{"compound": "monoclinic Al2 As2 In1 P1(010) surface", "space_group": "Cm", "system": "d_slab = 6.1 Å", "method": "HSE06@PBE", "calculated lowest direct band-gap energy E_dir [eV]": 1.398}
{"compound": "magnesium titanate", "system": "(0001)-cut slab, ca. 9 Å thick, outermost titanium exchanged for tin", "method": "rev-vdW-DF2", "calculated lowest direct band-gap energy E_dir [eV]": 1.964}
{"compound": "F4 Ga1 Rb1", "system": "(100)-cut slab, thickness: approx. 7 Å, indexing: ordered cell", "method": "HSE06@PBE", "calculated lowest direct band-gap energy E_dir [eV]": 7.831}
{"compound": "hexagonal Al2 S1 Se1", "space_group": "P6_3mc", "method": "PBE+D3(BJ)", "calculated lowest direct band-gap energy E_dir [eV]": 2.352}
{"compound": "rhombohedral Al1 Ga1 N2", "space_group": "R-3m", "method": "DFT (LDA)", "calculated lowest direct band-gap energy E_dir [eV]": 2.546}
{"compound": "monoclinic In2 N5 Sc2 Y1(110) surface", "space_group": "C2/m", "system": "d_slab = 9.4 Å", "method": "rVV10", "calculated lowest direct band-gap energy E_dir [eV]": 0.569}
{"compound": "rhombohedral Ge1 I2 La1 Y1", "space_group": "R3m", "method": "DFT (LDA)", "remark": "doubtful: the gap is so narrow that the bands may be crossed or inverted", "calculated lowest direct band-gap energy E_dir [eV]": 0.302}
{"compound": "orthorhombic germanium monosulfide", "space_group": "Pnma", "method": "DFT-r2SCAN", "calculated lowest direct band-gap energy E_dir [eV]": 1.397, "experimental value": "smallest direct gap = 1.6 eV (single crystal, room-temperature absorption)"}